First-principles data

rhombohedral Tl<sub>2</sub>Ge(BO<sub>3</sub>)<sub>2</sub> (space group R-3) / r²SCAN+rVV10 / volume 13.9 Å³ per atom
monoclinic AlSi<sub>2</sub>P<sub>5</sub> (space group Cm) / r2SCAN / volume 16.9 Å³ per atom
triclinic Ca<sub>2</sub>Co<sub>3</sub>Fe<sub>2</sub>O<sub>10</sub> (space group P1) / r2SCAN / volume 11.2 Å³ per atom
monoclinic Li<sub>4</sub>V<sub>5</sub>O<sub>8</sub>(AsO<sub>4</sub>)<sub>3</sub> (space group Pm) / r²SCAN+U / volume 12.1 Å³ per atom
monoclinic Gd<sub>2</sub>Cl<sub>3</sub> (space group C2/m) / PBE / volume 28.6 Å³ per atom [observed: volume 26.74 Å³/atom (diffraction)]
TlBiO2Br2 (space group Pmmn) / vdW-DF3-opt2 / volume 22.2 Å³ per atom
AuBe2 (space group I4/mmm) / r2SCAN / volume 12.3 Å³ per atom
orthorhombic K<sub>2</sub>Pd<sub>3</sub>S<sub>4</sub> (space group Fddd) / r2SCAN / volume 23.5 Å³ per atom
monoclinic LiLu<sub>3</sub>O<sub>5</sub> (space group C2) / HSE06 / volume 13.1 Å³ per atom
rhombohedral YAlO<sub>3</sub> (space group R-3c) / r2SCAN / volume 10.1 Å³ per atom [observed: YAlO3 (P63/mmc): volume 12.34 Å³/atom (diffraction)]
cubic LiMgPtP (space group F-43m) / r2SCAN / volume 14.2 Å³ per atom
tetragonal Na<sub>2</sub>Ba<sub>2</sub>SnO<sub>5</sub> (space group P4/mmm) / r2SCAN / volume 16.1 Å³ per atom
monoclinic Bi<sub>4</sub>FeS<sub>7</sub> (space group C2/m) / r2SCAN / volume 24.5 Å³ per atom [observed: volume 24.51 Å³/atom (293 K, diffraction)]
cubic LuZr<sub>3</sub>C (space group Pm-3m) / r2SCAN / volume 20.5 Å³ per atom
Ca2La6O9 (space group P-3m1) / r2SCAN / volume 19.2 Å³ per atom
monoclinic ordered Rb<sub>0.5</sub>K<sub>0.5</sub>BaF<sub>3</sub> (space group P2<sub>1</sub>/m) / r2SCAN / volume 20.4 Å³ per atom
monoclinic C<sub>7</sub>N<sub>2</sub>S<sub>2</sub>F<sub>5</sub> (space group C2/c) / r²SCAN+D4 / volume 13.3 Å³ per atom [observed: volume 13.67 Å³/atom (180 K, diffraction)]
monoclinic PbI<sub>2</sub> (space group P2<sub>1</sub>/c) / PBE / volume 44.5 Å³ per atom [observed: PbI2 (R-3m): volume 41.84 Å³/atom (diffraction)]
monoclinic K<sub>9</sub>V<sub>2</sub>P<sub>4</sub>F<sub>5</sub> (space group Cm) / r2SCAN / volume 25.7 Å³ per atom
Li3ScO3 (space group R-3c) / r2SCAN / volume 9.9 Å³ per atom
monoclinic CoMn<sub>2</sub>F<sub>6</sub> (space group P2/m) / r²SCAN+U / volume 12.6 Å³ per atom
monoclinic Ta<sub>5</sub>NbCN<sub>2</sub> (space group Cm) / r2SCAN / volume 13.5 Å³ per atom
rhombohedral LiLaTc<sub>2</sub>O<sub>6</sub> (space group R-3) / r2SCAN / volume 11.6 Å³ per atom
tetragonal Pd<sub>4</sub>AuIn<sub>6</sub> (space group P4/mmm) / PBE / volume 19.9 Å³ per atom
gamma-MnO(OH) (space group P21/c) / r²SCAN+rVV10 / volume 8.3 Å³ per atom [observed: volume 8.45 Å³/atom (diffraction)]
trigonal ordered Na<sub>0.5</sub>Li<sub>0.5</sub>MgBi (space group P-3m1) / r2SCAN / volume 26.5 Å³ per atom
tetragonal LiPdS (space group P4/nmm) / r2SCAN / volume 15.8 Å³ per atom
CsPdF3 (space group P63/mmc) / HSE06 / volume 17.9 Å³ per atom
orthorhombic Fr<sub>2</sub>MgSnTe<sub>4</sub> (space group Fddd) / r²SCAN+rVV10 / volume 44.4 Å³ per atom
inverse spinel CuFe<sub>2</sub>O<sub>4</sub> (space group Imma) / HSE06 / volume 10.5 Å³ per atom
hexagonal Zr<sub>2</sub>Ti<sub>3</sub>PtSb<sub>3</sub> (space group P6<sub>3</sub>/mcm) / r²SCAN+rVV10 / volume 19.2 Å³ per atom
cubic Cl7 Cs2 Ru1 (space group #225) / r²SCAN+rVV10 / volume 30.3 Å³ per atom